DFT results

## Fe3Co2Pt in Cmmm
DFT (PBE) results
magnetization M: 2.1 μ_B/atom

## SnTi2O6 in C2
DFT (PBEsol) results
remark: doubtful
electron band mass: 2.13 m₀

## trigonal Ba3Si6N4O9 in #143, +1.5% biaxial strain parallel to (0001)
SevenNet-l3i5 (machine-learned potential) results
mean atomic volume: 15 Å³ per atom

## tetragonal BAlP2 in #115, [110], [001] shear strain component = +4.5%
PET-OMat-S (machine-learned potential) results
minimum optical phonon frequency ω_min at the Γ point (imaginary modes negative): 191.8 cm^-1

## rhombohedral InAg3O2 in #166
SevenNet-0 (machine-learned potential) results
mean atomic volume: 18 Å³ per atom

## tetragonal Pt2RhCu9 in #123
LAK results
remark: doubtful: it includes the strain energy of another functional's geometry
formation energy per atom: -0.1 eV per atom

## cubic EuO in #225, ε_[111] = +1%, uniaxial
MACE-MPA-0 (machine-learned potential) results
mean atomic volume: 17 Å³ per atom
lab value: unstrained EuO (Fm-3m): volume = 17.01 Å³/atom (diffraction)

## rhombohedral ordered Sn1.5Ge1.5P4 in #146
SevenNet-l3i5 (machine-learned potential) results
mean atomic volume: 22 Å³ per atom

## trigonal Au3Pd2Cu2Al2 in #156
DFT (PBEsol) results
D_calc: 12.25 g cm⁻³
average nearest-neighbor distance ⟨dNN⟩: 2.577 Å
lattice parameter along the a axis: 4.328 Å
c-axis length: 8.225 Å
average distance from the Pd site to its 14 nearest neighbors: 2.824 Å

## monoclinic AuCuPd in #10, [100], [010] shear strain component = +3.6%
EAM (force field) results
remark: doubtful: it relaxed to a cell whose proportions differ from the given one's by over 8%
strain energy Es: 2.645 meV per atom
tangential stress: 1.588 GPa

## ZrSn2S6, sheet, +1% biaxial strain in its plane
PW91 results
calculated band gap: 0.9 eV

## InGa3S4 in P3m1
DFT-LDA results
formation energy per atom: -0.7 eV per atom

## rhombohedral InAlPSb in #160, (0001)-plane biaxial strain: +2%, cell clamped out of plane
r2SCAN meta-GGA results
remark: without LO-TO splitting
highest optical phonon frequency at Γ: 403 cm^-1

## alpha′-Ag3In in #221
LAK results
mean atomic volume: 21 Å³ per atom
lab value: volume = 17.79 Å³/atom (diffraction)

## YSc4GaN6 in C2
DFT (PBE) results
bulk modulus: 185 GPa

## rhombohedral Ga4SbP4As in #160, at the lattice parameters of Ga4AlP4As
DFT (PBEsol) results
average nearest-neighbor distance ⟨dNN⟩: 2.329 Å
average distance from the Sb site to its 4 nearest neighbors: 2.622 Å

## orthorhombic ordered Ti0.25Zr0.75O2 in #25
DFT (PBEsol) results
calculated band gap: 2.6 eV

## trigonal AlBNP in #156
DFT (PBEsol) results
GH: 114.8 GPa
Young's modulus (Voigt–Reuss–Hill average): 281.4 GPa
elastic stiffness constant C11: 369.5 GPa
elastic stiffness constant C12: 85.23 GPa
elastic stiffness constant C13: 60.30 GPa

## tetragonal SiWO5 in #107
DFT (PBEsol) results
mean atomic volume: 15 Å³ per atom

## hcp Cu
PET-OMAD-S (machine-learned potential) results
remark: without LO-TO splitting
highest optical phonon frequency at Γ: 255 cm^-1

## trigonal TaWN2 in #156, ε_[0001] = -1%, uniaxial
r2SCAN meta-GGA results
lattice parameter along the a axis: 3.069 Å
c-axis length: 6.111 Å
D_calc: 13.09 g cm⁻³
average nearest-neighbor distance ⟨dNN⟩: 1.961 Å
shortest Ta–X distance (X in the first shell): 1.969 Å
longest center-to-vertex distance in the Ta coordination polyhedron: 2.066 Å

## rocksalt TiC
rSCAN results
formation energy per atom: -1.0 eV per atom
lab value: formation enthalpy = -184.1 kJ/mol (298.15 K, oxygen bomb calorimetry)

## WMo3S4Te4 in Pm
r²SCAN+D3(BJ) results
density of states within about 0.4 eV of the Fermi energy: 0.288 states/eV per atom

## orthorhombic TiBrCl in #74
DFT-LDA results
remark: doubtful
electron band mass: 1.28 m₀

## monoclinic ordered Hf0.375Ti0.625N in #10, +3% biaxial strain parallel to (001)
r2SCAN meta-GGA results
density of states within about 0.4 eV of the Fermi energy: 0.406 states/eV per atom
average of the two in-plane principal stresses (tension taken as positive): 14.89 GPa

## rhombohedral YIn2AlO6 in #146
DFT (PBE) results
mean atomic volume: 13 Å³ per atom

## M'-YTaO4 in #13, input structure in space group P2/c
GW (G₀W₀@PBE) results
calculated band gap: 5.7 eV
lab value: band gap = 5.1 eV (powder, absorption edge and luminescence excitation)

## orthorhombic Ti5MnSn5 in #71
DFT (PBE) results
mean atomic volume: 20 Å³ per atom

## VRh3 in Pm-3m, +2.4% uniaxial strain along [001]
DFT-LDA results
mean atomic volume: 13 Å³ per atom
lab value: unstrained VRh3 (Pm-3m): volume = 13.66 Å³/atom (diffraction)

## tetragonal Ba2BiTaO6 in #87, ε_[001] = +2.4%, uniaxial
PET-OMAD-S (machine-learned potential) results
minimum optical phonon frequency ω_min at the Γ point (imaginary modes negative): 35.99 cm^-1

## CdCl2, sheet
PBE+D3(BJ) results
electron affinity (EA): 4.0 eV

## orthorhombic BaSrTi2O6 in #25
DFT (PBEsol) results
mean atomic volume: 12 Å³ per atom